Computed values

In experiments on Sr2CuO3 (Immm), the volume is 14.54 Å³/atom (diffraction). At the r2SCAN+rVV10 level, Sr2CuO3 (space group Immm) shows a volume of 14.3 Å³/atom.
According to DFT (PBE), rhombohedral B2 Rh2 Ru1 (space group R3m, No. 160) has a volume of 11.2 Å³/atom.
According to DFT (PBE), hexagonal sodium rhenate(VII) (NaReO4) (space group P6_422, No. 181) has a volume of 27.8 Å³/atom.
According to r2SCAN meta-GGA, orthorhombic As1 Cu1 K1 Na1 (space group Pmma, No. 51) has a volume of 24.4 Å³/atom.
In the lab, ZnSb (Pbca) shows a volume of 24.41 Å³/atom (diffraction). At the r2SCAN+rVV10 level, ZnSb (space group P4/nmm) shows a volume of 23.0 Å³/atom.
According to r2SCAN meta-GGA, La2CeO5 (space group C2/c) has a volume of 16.6 Å³/atom.
According to DFT (PBE), TmMg3 (space group P63/mmc) has a volume of 24.8 Å³/atom.
According to r2SCAN meta-GGA, trigonal As2 Be2 Eu1 (space group P-3m1, No. 164) has a volume of 18.4 Å³/atom.
At the DFT (PBE) level, monoclinic Ag1 La2 Mn1 O6 (space group P2_1/c, No. 14) shows a volume of 13.3 Å³/atom.
According to r2SCAN+D4, Li4BiSe2I3 (space group R-3m) has a volume of 25.4 Å³/atom.
At the r2SCAN+U+rVV10 level, trigonal chromic arsenite (CrAsO3) (space group P-31c, No. 163) shows a volume of 12.9 Å³/atom.
According to r2SCAN meta-GGA, monoclinic Co1 O1 Tl8 (space group C2/m, No. 12) has a volume of 25.8 Å³/atom.
At the r2SCAN+rVV10 level, tetragonal Ac1 Cl4 Cu1 (space group I4_1/a, No. 88) shows a volume of 25.2 Å³/atom.
At the DFT (PBE) level, rhombohedral La1 N2 U1 (space group R-3m, No. 166) shows a volume of 16.1 Å³/atom.
According to r2SCAN meta-GGA, YMnRh2 (space group Fm-3m) has a volume of 16.9 Å³/atom.
At the r2SCAN+U level, trigonal Cl3 Cr1 Rb1 (space group P3_121, No. 152) shows a volume of 25.3 Å³/atom.
At the r2SCAN meta-GGA level, Ba2FeReO6 (space group P-6m2) shows a volume of 13.7 Å³/atom.
At the DFT (PBEsol) level, tetragonal B1 Cl1 Cs2 F4 (space group I4/mcm, No. 140) shows a volume of 22.7 Å³/atom.
Measurements on Cs2SiF6 (Fm-3m) find a volume of 19.52 Å³/atom (diffraction). At the r2SCAN meta-GGA level, cubic caesium hexafluorosilicate (Cs2SiF6) (space group Fm-3m, No. 225) shows a volume of 19.5 Å³/atom.
At the r2SCAN+rVV10 level, rhombohedral silver antimony diselenide (AgSbSe2) (space group R-3m, No. 166) shows a volume of 23.4 Å³/atom.
According to HSE06+D3, AgHgI (space group F-43m) has a volume of 29.1 Å³/atom.
According to r2SCAN meta-GGA, cubic Ir1 Li1 Mn1 Sb1 (space group F-43m, No. 216) has a volume of 15.4 Å³/atom.
When WC (P-6m2) is measured, the volume is 10.38 Å³/atom (300 K, diffraction). At the r2SCAN+rVV10 level, β-tungsten monocarbide shows a volume of 10.3 Å³/atom.
According to r2SCAN meta-GGA, triclinic Hg1 In2 K2 O5 (space group P-1, No. 2) has a volume of 15.4 Å³/atom.
At the r2SCAN+U+rVV10 level, MnCl2 (space group Pnma) shows a volume of 22.6 Å³/atom.
According to r2SCAN meta-GGA, hexagonal Ba1 K1 P2 Zn2 (space group P6_3/mmc, No. 194) (no spin) has a volume of 24.4 Å³/atom.
Experimentally, NaOH (P21/m) has a volume of 10.98 Å³/atom (diffraction). According to DFT (PBE), tetragonal caustic soda (NaOH) (space group I4/m, No. 87) has a volume of 14.7 Å³/atom.
At the HSE06 hybrid DFT level, Li5MgPbBi (space group R3m) shows a volume of 19.4 Å³/atom.
At the r2SCAN+rVV10 level, triclinic Cl4 K1 Mo1 (space group P-1, No. 2) shows a volume of 24.4 Å³/atom.
At the r2SCAN meta-GGA level, hexagonal Sb2 Si1 Zr6 (space group P-62m, No. 189) shows a volume of 21.7 Å³/atom.
According to r2SCAN meta-GGA, orthorhombic Cr1 Ni1 P4 (space group P2_12_12, No. 18) has a volume of 14.7 Å³/atom.
In experiments on H6 S1 Si2 (Pbcn), the volume is 14.48 Å³/atom (diffraction). At the r2SCAN+D4 level, orthorhombic H6 S1 Si2 (space group Pnn2, No. 34) shows a volume of 13.7 Å³/atom.